Hf2BiKO6 in R3 was studied in r2SCAN, where its CBM effective mass equals 0.51 m_0.
Within r2SCAN+SOC, AuSi4Sb2 in C2/m (+2% biaxial strain in the (001) plane, other dimensions held) is found to have a calculated band gap of 0.00 eV.
Within HSE06, HfK2HF5 in Amm2 (under 8 GPa) is found to have a calculated Eg (direct) of 7.116 eV and a median of the optical transition energies of 14.95 eV.
Co2MgCa2 in Immm (using the Ca2MgRh2 cell parameters) was studied in LDA, where its density of states within about 0.2 eV of the Fermi energy equals 1.103 states/eV per atom, its spin polarization near the Fermi level equals -63.51 % and its maximum site-projected spin moment equals 0.728 Bohr magnetons.
Within LAK, Zn3Mg3Ni4Sr2 in P2/m is found to have a calculated band gap of 0.00 eV.
VLaS4 in I41/a was studied in PBEsol (remark: without LO-TO splitting), where its maximum zone-center phonon frequency (no LO-TO splitting) equals 474 cm-1.
Within SevenNet-l3i5 (machine-learned potential), Au4Nb in I4/mmm is found to have a minimum optical phonon frequency ω_min at the Γ point (imaginary modes negative) of 41.83 cm-1.
Within PBEsol, purple plague (Al2Au) in Fm-3m (ε_biax = +1% in the (111) plane) is found to have an average volume per atom of 18.3 Å^3/atom. When unstrained Al2Au (Fm-3m) is measured, the volume is 18.00 Å³/atom (diffraction).
hexagonal diamond Si in P63/mmc (+1.5% shear strain between [11-20] and [0001]) was studied in PBEsol (remark: doubtful: the gap is so narrow that the bands may be inverted), where its CBM effective mass equals 0.27 m_0. In experiments on unstrained Si (phase not stated), the electron mass is 0.19 m_e (lowest value of the anisotropic mass).
Within MACE-MPA-0+D3(BJ) (machine-learned potential), CdHg3S4 in P-43m (+1.5% biaxial strain in the (110) plane) is found to have a strain energy of 2.807 meV per atom and a mean in-plane normal stress in the tension-positive convention of 1.163 GPa.
MnCrMo2 in Fm-3m was studied in r2SCAN, where its stiffness matrix element C44 equals 99.49 GPa, its Poisson's ratio νH in the Hill approximation equals 0.323, its longitudinal wave velocity of the polycrystalline aggregate equals 6.748 km s⁻¹, its polycrystalline transverse sound velocity equals 3.448 km s⁻¹ and its Debye temperature (elastic) equals 485.2 K.
Within r2SCAN, SnInCu6 in P-6m2 (ε_biax = -0.75% in the (0001) plane) is found to have an average volume per atom of 13.9 Å^3/atom.
TiCrIr6 in P-6m2 was studied in HSE06, where its average volume per atom equals 13.7 Å^3/atom.
Within HSE06, CsCl-type NiMn is found to have a magnetic moment of 0.09 μB/atom.
BiSnPd2In in C2/m was studied in r2SCAN+SOC, where its density of states within about 0.2 eV of the Fermi energy equals 0.410 states/eV per atom.
Within r2SCAN+D3(BJ), CH2ClI in Pna21 is found to have a minimum optical phonon frequency ω_min at the Γ point (imaginary modes negative) of 12.94 cm-1.